Benchmark for K (Im-3m)

### Shear modulus
| source | value | notes |
|---|---|---|
| lab | 1.3 GPa | bcc |
| lab | 0.9 GPa | Voigt-Reuss-Hill average of measured elastic constants |
| lab | 1.27 GPa | bcc, 90 K |
| r2SCAN+D3(BJ)+SOC | 1.37 GPa | calculated |
| WC | 1.26 GPa | calculated |
| RPBE | 1.12 GPa | calculated |
| r2SCAN+D3(BJ) | 1.35 GPa | calculated |
| PBE+D4 | 1.44 GPa | calculated |
| HSE06 | 1.29 GPa | calculated |
| r2SCAN | 1.29 GPa | calculated |
| vdW-DF3-opt2 | 1.31 GPa | calculated |
| PBEsol | 1.31 GPa | calculated |
| BEEF-vdW | 1.13 GPa | calculated |
| PBE | 1.24 GPa | calculated |
| AM05 | 3.05 GPa | calculated |
| LDA | 1.44 GPa | calculated |
| PET-OMat-S (machine-learned potential) | 1.68 GPa | calculated |

### Resistivity at 300 K
| source | value | notes |
|---|---|---|
| lab | 7.19 μΩ cm | 293 K |
| lab | 6.15 μΩ cm | 273 K |
| r2SCAN | 3.389 μΩ cm | calculated |
| PBEsol | 5.861 μΩ cm | calculated |

### Transverse speed of sound
| source | value | notes |
|---|---|---|
| lab | 1.22 km/s | 293 K |
| lab | 1230 m/s, or 1.23 km/s | at 12 MHz |
| lab | 1.12 km/s | cubic, 0 K |
| PBEsol | 1.2 km/s | calculated |
| r2SCAN+rVV10 | 1.23 km/s | calculated |
| r2SCAN | 1.23 km/s | calculated |
| revPBE | 1.18 km/s | calculated |
| AM05 | 1.732 km/s | calculated |
| rVV10 | 1.14 km/s | calculated |
| PBE+D3 | 1.27 km/s | calculated |
| PBE+D3(BJ) | 1.252 km/s | calculated |
| rev-vdW-DF2 | 1.12 km/s | calculated |
| LDA | 1.2 km/s | calculated |
| BEEF-vdW | 1.14 km/s | calculated |
| PBE | 1.183 km/s | calculated |
| optB86b-vdW | 1.2 km/s | calculated |
| SevenNet-0 (machine-learned potential) | 1.712 km/s | calculated |